Benchmark for Ag2PbO2 (C2/c)

Volume: lab: 17.30 Å³/atom (diffraction) | calculated: AM05 17.29 Å³/atom; PBE 18.67 Å³/atom; r²SCAN 17.68 Å³/atom; OFR2 17.18 Å³/atom; SevenNet-l3i5 (machine-learned potential) 18.71 Å³/atom; r2SCAN+rVV10 17.06 Å³/atom; CHGNet 0.3.0 (machine-learned potential) 18.52 Å³/atom; SevenNet-0 (machine-learned potential) 19.03 Å³/atom; PBEsol 17.03 Å³/atom; PET-MAD-S 1.6 (machine-learned potential) 17.67 Å³/atom; HSE06 18.38 Å³/atom; vdW-DF2 21.04 Å³/atom; WC 17.27 Å³/atom; SCAN 17.36 Å³/atom